First-principles data

AlB2-type NbB2 (P6/mmm), +3.6% shear strain between [11-20] and [0001]
functional: HSE
remark: without LO-TO splitting
highest zone-center phonon: 824 cm⁻¹

CoPt2NiAl4 intermetallic (Cmmm)
functional: GGA-PBEsol
density of states within about 0.2 eV of the Fermi level: 0.482 states/eV per atom
shear modulus (Hill average): 55.59 GPa
Young's modulus (Hill average): 152.1 GPa
Poisson's ratio (Hill average): 0.368
longitudinal speed of sound in a polycrystal: 5.183 km/s
transverse speed of sound in a polycrystal: 2.368 km/s

Ba4GeS5 (I4), at 2 GPa
functional: GGA-PBEsol
volume: 29 Å³ per atom

CuSe2O5 (C2/c)
functional: HSE06+D3(BJ)
remark: not the ground state
largest spin moment on one atom: 0.754 μB
measured: ordered moment 0.52 μB (for Cu, at 6 K, by neutron diffraction, on a single crystal)

Cd3HgZn2Se6 (cadmium mercury zinc selenide) (P1)
functional: Stillinger-Weber (force field)
shear modulus (Hill average): 27.72 GPa
Young's modulus (Hill average): 71.54 GPa
highest zone-centre vibration of the computed cell: 309.7 cm⁻¹
energy of mixing from Cd2ZnSe3 and Hg2ZnSe3 in the Imm2 structure: 0.089 meV/atom
Poisson's ratio (Hill average): 0.290
longitudinal speed of sound in a polycrystal: 3.929 km/s

SrMgO2 (strontium magnesium oxide) (P3121)
functional: PBEsol+D3
bulk modulus: 96 GPa

TaAl2 intermetallic (Cmmm)
functional: GGA-PBEsol
density of states within about 0.2 eV of the Fermi level: 0.453 states/eV per atom

SnSeTe (P-3m1)
functional: rVV10
remark: without LO-TO splitting
highest zone-center phonon: 151 cm⁻¹